Computed values

When Ni8Ag2Cu2SnSb3 [I4/mmm] is calculated with DFT (LDA) (remark: doubtful: the cell and its end members may not have kept one structure), the ΔE_mix vs. P4/mmm Ni4AgCuSn2 and P4/mmm Ni4AgCuSb2 is 0.455 meV/atom.

We ran optB88-vdW on the (110) surface of HgTe [F-43m] (4.7 Å film) (remark: doubtful: it includes the strain energy of another functional's geometry) and found that its surface energy is 0.27 J/m².

When a (110) film of AuIn2 (thickness ≈ 9 Å, Pt substituted for the outermost Au) is calculated with WC, the mean density of states in a window of roughly ±0.2 eV centred on EF is 0.450 states/eV per atom.

We ran DFT (LDA) on Cd-site Ag in Al2CdTe4 [#141] (1 in every 4 substituted) (remark: doubtful: it includes the strain energy of another functional's geometry) and found that its substitution energy is 0.97 eV.

When a sheet of Sb2SeTe2 [R3m] (2 layers) is calculated with PET-OMAD-S+D3(BJ) (machine-learned potential), the energy of cleavage is 0.84 J/m².

When a neutral Sc vacancy (6-fold site) in ordered ScGa0.5Al0.5O3 [#8] (supercell of 30 atoms) is calculated with DFT (r2SCAN), the calculated max. energy gap near EF is 3.262 eV and the calculated HOMO-LUMO gap is 0.628 eV.

We ran DFT-PBE on a (110)-oriented surface of tetragonal tungsten disilicide (11.4 Å thick) and found that its mean NN distance is 2.551 angstrom, its height difference between the highest and lowest nuclei in the film is 9.233 angstrom and its smallest interatomic separation is 2.511 angstrom.

Experimentally, Ti (phase not stated) has a mean surface energy of 1.69 J/m² (solid-vapor, at the melting point). When a (111)-oriented surface of fcc titanium (4.7 Å thick) is calculated with DFT-PBE, the surface energy is 1.77 J/m².

When O substituting for N in TaMoN [P4/nmm] (1 in 8) is calculated with DFT (r2SCAN), the mean density of states in a window of roughly ±0.4 eV centred on EF is 0.276 states/eV per atom.

When Tl substituting for Hg in cinnabar (HgS) [P3221] (1 in 12) is calculated with PBE+D3(BJ), the a-axis length is 4.114 angstrom, the cell parameter along the c axis is 9.618 angstrom, the mean dopant–neighbour distance over the 2 closest atoms is 2.756 angstrom and the volume change per atom is -0.649 %.

We ran DFT-PBEsol on Na6AsPSe8 [P-4] and found that its volume is 24.0 Å3/atom.

We ran DFT-PBE on a (11-20)-oriented surface of ordered Ga0.5Al0.5As0.75Sb0.25 [#160] (4.2 Å thick) and found that its ionization potential is 5.31 eV.

We ran DFT-PBE on Al substituting for Ir in IrO2 [P42/mnm] (1 in 8) and found that its mean density of states in a window of roughly ±0.4 eV centred on EF is 0.465 states/eV per atom.

We ran DFT-PBE on a neutral interstitial H atom in silica [#1] (supercell of 24 atoms) (remark: doubtful) and found that its maximum atom-resolved spin moment is 0.887 Bohr magnetons.

When Sn-site P in ordered Ge0.75Sn0.25 [#164] (1 in every 8 substituted) is calculated with DFT-PBEsol, the a-axis length is 4.156 angstrom, the cell parameter along the c axis is 13.55 angstrom, the mean dopant–neighbour distance over the 4 closest atoms is 2.500 angstrom and the volume change per atom is -1.463 %.

When AsBiCs2Pd [#38] is calculated with DFT-PBE, the volume is 39.7 Å3/atom.

We ran DFT (LDA) on Se-site Sb (next to 3 Mo) in MoS2Se2V [#156] (1 in every 8 substituted) and found that its mean density of states in a window of roughly ±0.4 eV centred on EF is 0.516 states/eV per atom, its spin polarisation of the electronic states near the Fermi level is -12.33 %, its cell spin magnetic moment is 2.507 Bohr magnetons and its maximum atom-resolved spin moment is 0.731 Bohr magnetons.

When S-site As (site 2 of 4) in HfS8Sn3 [#10] (12.5% As substitution) is calculated with PBE+D3(BJ), the a-axis length is 6.390 angstrom, the b lattice parameter is 3.597 angstrom, the cell parameter along the c axis is 11.79 angstrom, the mean dopant–neighbour distance over the 3 closest atoms is 2.785 angstrom and the volume change per atom is 0.862 %.

When a neutral Mg vacancy in Ga2GeMgN4 [#82] (supercell of 32 atoms) is calculated with DFT-PBEsol, the mean outward relaxation of the nearest neighbours around the defect is 0.154 angstrom and the maximum host-atom displacement Δr_max is 0.159 angstrom.

As measured, PdSe2 (Pbca) has a volume of 21.20 Å³/atom (diffraction). When pyrite palladium diselenide is calculated with DFT-PBEsol, the volume is 19.4 Å3/atom.

We ran DFT-PBE on PtS8SnZr2 [#12] and found that its effective mass of electrons is 0.45 m_e.

We ran PBE+D3(BJ) on I substituting for Se (site 1 of 3) in In3GaTeSe3 [P3m1] (1 in 12) (remark: doubtful) and found that its substitution energy is 0.43 eV.

When Sn-site Bi in HfS2SnTe2 [#156] (-0.5% (0001) epitaxial strain, dopant fraction 1/4) is calculated with r2SCAN+rVV10, the mean density of states in a window of roughly ±0.4 eV centred on EF is 0.239 states/eV per atom.

When Co3Pd [Imm2] is calculated with MEAM (force field), the volume is 12.4 Å3/atom.